As measured, CuH (P63mc) has a volume of 8.36 Å³/atom (diffraction). CuH [P63mc] was studied in PET-OMAD-S (machine-learned potential), where its mean atomic volume equals 8 Å^3/atom.
Within PBE, a (100)-oriented surface of Cr2N2NbW [P4/nmm] (4.5 Å film) (remark: doubtful) is found to have a surface formation energy of 2.8 J/m².
Within MACE-MPA-0 (machine-learned potential), ordered Sb2Se0.5Te2.5 [Cm] is found to have a mean atomic volume of 33 Å^3/atom.
Al substituting for Sn in HfSnS4 [Imma] (1 in 4) was studied in PBEsol, where its substitution energy E_sub equals -0.8 eV.
A (001) surface slab of Al2Cu3 (about 10 Å thick ({103} on the underlying tetragonal axes), with Sn for the outermost Al) was studied in PBEsol (remark: doubtful), where its N(E) within ~0.2 eV of E_F equals 0.304 states/eV per atom.
Within r²SCAN+rVV10, a nanosheet of PtS2 [P-3m1] (2 layers) is found to have an ionization energy of 6.1 eV.
Within LDA, a sheet of α-MoO3 [Pnma] (1 layer) is found to have an electron band mass of 0.45 m_e.
Gallium on the platinum site (site 2 of 4) in ordered PtNiGe0.75Si1.25 [Pm] (25% Ga) was studied in PBEsol, where its lattice constant a equals 5.253 Å, its b-axis length equals 3.601 Å, its unit-cell parameter c equals 11.98 Å, its average bond length at the dopant site (10 nearest neighbors) equals 2.742 Å and its volumetric strain based on volume per atom equals 2.049 %.
Within PBE, gold on the magnesium site in ordered Mg0.25Cd0.25Zn0.5O [Pm] (1 in 4) is found to have a net magnetic moment of the simulation cell (spin only) of 0.941 Bohr magnetons and a largest local spin magnetic moment μ_spin of 0.265 Bohr magnetons.
A (001)-oriented surface of Al2CoNi [P21] (13.7 Å film) was studied in r²SCAN, where its E_vac − E_F equals 4.5 eV.
A (010)-oriented surface of ordered Ga0.6Al0.4As0.2Sb0.8 [Cm] (4.3 Å film) was studied in PBEsol, where its surface formation energy equals 0.5 J/m².
HfZr3Ga2 [Fmm2] was studied in r²SCAN, where its N(E) within ~0.4 eV of E_F equals 0.894 states/eV per atom and its alloy formation enthalpy from the I4/mcm parent compounds Zr2Ga and Hf2Ga equals 2.320 meV atom⁻¹.
Within PBE, a neutral tellurium-on-phosphorus antisite defect (next to 4 Ti and 2 Zr) in a sheet of PTe2TiZr (20-atom cell) is found to have a height difference Δz between the highest and lowest atoms of 6.864 Å, an average outward relaxation of the first-neighbor shell around the defect of 0.219 Å and a max. displacement of host atoms of 0.229 Å.
A neutral native scandium interstitial in InO7ScSi2 [C2] (33-atom cell, from the pure elements) was studied in r²SCAN (remark: doubtful), where its ΔE_f equals 1.4 eV.
B4CrV [Immm] was studied in PBEsol, where its density equals 5.395 g/cm³, its ⟨d_NN⟩ equals 1.896 Å, its lattice constant a equals 2.977 Å, its b-axis length equals 5.140 Å, its unit-cell parameter c equals 5.881 Å and its V–neighbour distance averaged over the 12 closest atoms equals 2.259 Å.
A (100)-oriented surface of orthorhombic LaO3Sc [Pnma] (11.5 Å film) was studied in PBE, where its ionization energy equals 5.4 eV.